Computed values

We ran Boltzmann equation in PBEsol on Ag2ZnSiSe3S (No. 8) (temperature: 300) and found that its isotropic average of κph at T = 300 K from the Peierls-Boltzmann equation at the PBEsol level is 0.70 W/m-K, its phonon thermal conductivity κph in the direction where it is lowest, from the Boltzmann equation with the PBEsol functional at 300 K is 0.55 W/m-K, its ratio of κph in the most conductive direction to that in the least conductive (300 K, Boltzmann equation, PBEsol) is 1.48, its PBEsol-BTE average phonon linewidth normalized by frequency at 300 K is 7.37 % and its ratio of off-diagonal to total phonon thermal conductivity at 300 K in a PBEsol BTE calculation is 22.12 %.

Experiment gives CeO2 (Fm-3m) a thermal conductivity of 11.5 W/(m K) (ceramic, 310.9 K, bulk density 6.20 g/cm3). When cubic CeO2 (temperature: 300) is calculated with Boltzmann equation in PBEsol, the isotropic average of κph at T = 300 K from the Peierls-Boltzmann equation at the PBEsol level is 15.25 W/m-K, the phonon thermal conductivity κph in the direction where it is lowest, from the Boltzmann equation with the PBEsol functional at 300 K is 15.25 W/m-K, the ratio of κph in the most conductive direction to that in the least conductive (300 K, Boltzmann equation, PBEsol) is 1.00, the PBEsol-BTE average phonon linewidth normalized by frequency at 300 K is 2.09 % and the ratio of off-diagonal to total phonon thermal conductivity at 300 K in a PBEsol BTE calculation is 3.12 %.

When HgSnAs2 (No. 122) (temperature: 300, grain: 20) is calculated with Boltzmann equation in PBEsol (remark: without scattering by electrons), the isotropic average of κph at T = 300 K from the Peierls-Boltzmann equation at the PBEsol level is 1.43 W/m-K, the phonon thermal conductivity κph in the direction where it is lowest, from the Boltzmann equation with the PBEsol functional at 300 K is 1.40 W/m-K, the ratio of κph in the most conductive direction to that in the least conductive (300 K, Boltzmann equation, PBEsol) is 1.03 and the mean phonon thermal conductivity κph at 300 K and 20 nm grain size from the Boltzmann transport equation with PBEsol force constants is 0.63 W/m-K.

We ran Boltzmann equation in PBEsol on Ca6ZrO8 (No. 225) (temperature: 300) and found that its isotropic average of κph at T = 300 K from the Peierls-Boltzmann equation at the PBEsol level is 6.69 W/m-K, its phonon thermal conductivity κph in the direction where it is lowest, from the Boltzmann equation with the PBEsol functional at 300 K is 6.69 W/m-K, its ratio of κph in the most conductive direction to that in the least conductive (300 K, Boltzmann equation, PBEsol) is 1.00, its PBEsol-BTE average phonon linewidth normalized by frequency at 300 K is 2.22 % and its ratio of off-diagonal to total phonon thermal conductivity at 300 K in a PBEsol BTE calculation is 6.41 %.

We ran Boltzmann equation in PBEsol on Ga2Te5 (No. 87) (temperature: 300) and found that its isotropic average of κph at T = 300 K from the Peierls-Boltzmann equation at the PBEsol level is 2.43 W/m-K, its phonon thermal conductivity κph in the direction where it is lowest, from the Boltzmann equation with the PBEsol functional at 300 K is 2.11 W/m-K, its ratio of κph in the most conductive direction to that in the least conductive (300 K, Boltzmann equation, PBEsol) is 1.45, its PBEsol-BTE average phonon linewidth normalized by frequency at 300 K is 1.36 % and its ratio of off-diagonal to total phonon thermal conductivity at 300 K in a PBEsol BTE calculation is 1.84 %.

When Ag2HgSiTe4 (No. 82) (temperature: 300) is calculated with Boltzmann equation in PBEsol, the isotropic average of κph at T = 300 K from the Peierls-Boltzmann equation at the PBEsol level is 0.74 W/m-K, the phonon thermal conductivity κph in the direction where it is lowest, from the Boltzmann equation with the PBEsol functional at 300 K is 0.69 W/m-K, the ratio of κph in the most conductive direction to that in the least conductive (300 K, Boltzmann equation, PBEsol) is 1.11, the PBEsol-BTE average phonon linewidth normalized by frequency at 300 K is 5.22 % and the ratio of off-diagonal to total phonon thermal conductivity at 300 K in a PBEsol BTE calculation is 11.59 %.

As measured, GdScO3 (Pnma) has a thermal conductivity of 3.5 W/(m K) (350 K, 3-omega). We ran Boltzmann equation in PBEsol on GdScO3 (No. 185) (temperature: 300, grain: 20) (remark: without scattering by spins) and found that its isotropic average of κph at T = 300 K from the Peierls-Boltzmann equation at the PBEsol level is 10.38 W/m-K, its phonon thermal conductivity κph in the direction where it is lowest, from the Boltzmann equation with the PBEsol functional at 300 K is 9.50 W/m-K, its ratio of κph in the most conductive direction to that in the least conductive (300 K, Boltzmann equation, PBEsol) is 1.14 and its mean phonon thermal conductivity κph at 300 K and 20 nm grain size from the Boltzmann transport equation with PBEsol force constants is 3.50 W/m-K.

Experimentally, CaMg2Bi2 (P-3m1) has a thermal conductivity of 2.9 W/(m K) (polycrystal, 302 K, less the electrons' part). When CaMg2Bi2 (P-3m1) (temperature: 300, grain: 20) is calculated with Boltzmann equation in PBEsol, the isotropic average of κph at T = 300 K from the Peierls-Boltzmann equation at the PBEsol level is 3.93 W/m-K, the phonon thermal conductivity κph in the direction where it is lowest, from the Boltzmann equation with the PBEsol functional at 300 K is 3.82 W/m-K, the ratio of κph in the most conductive direction to that in the least conductive (300 K, Boltzmann equation, PBEsol) is 1.08, the PBEsol-BTE average phonon linewidth normalized by frequency at 300 K is 1.72 %, the ratio of off-diagonal to total phonon thermal conductivity at 300 K in a PBEsol BTE calculation is 1.52 % and the mean phonon thermal conductivity κph at 300 K and 20 nm grain size from the Boltzmann transport equation with PBEsol force constants is 1.46 W/m-K.